Simulation summary

formula  space group  system  expt.  method  remark  result
Hg₂SSe  P3m1, trigonal  -  -  DFT-PBEsol  -  compression modulus 55 GPa
InTe  C2/m  -  InTe (tetragonal TlSe-type, I4/mcm): band gap 0.4 eV (77 K, scanning tunnelling spectroscopy)  HSE03  doubtful: the step to a band edge, which was taken from another method's bands, may not hold here  calculated electronic band gap 0.43 eV
rutile titanium(IV) oxide  -  -  bulk modulus 215 GPa (rutile)  DFT-r2SCAN  -  compression modulus 235 GPa
NaLiNb₂O₆  R3, rhombohedral  uniaxial strain ε = +3% along [0001]  -  HSE06@PBE  -  calculated electronic band gap 5.21 eV